First-principles data

AM05 run on Bi2ScAlO6 in P-6m2, no. 187 finished: volume = 13.9 Å³ per atom
PBE run on lanarkite (Pb2SO5) finished: volume = 16.7 Å³ per atom; vs expt.: volume 15.61 Å³/atom (diffraction)
PET-MAD-S 1.6 (machine-learned potential) run on TaNb2VN4 in R3m finished: volume = 10.3 Å³ per atom
PBEsol run on Nb2TiVO8 in Cm finished: volume = 12.5 Å³ per atom
MACE-MPA-0 (machine-learned potential) run on NbVO4 in Cmmm, +0.75% biaxial strain in the (001) plane (remark: not the ground state) finished: volume = 11.7 Å³ per atom
PBEsol run on InGa4As5 in I-4m2, -1% biaxial strain in the (110) plane finished: volume = 23.5 Å³ per atom
MACE-MPA-0+D3(BJ) (machine-learned potential) run on InGaSSe in P-6m2 finished: volume = 26.0 Å³ per atom
MACE-MPA-0 (machine-learned potential) run on La2NiZnSb4 in P-4m2, no. 115 finished: volume = 25.4 Å³ per atom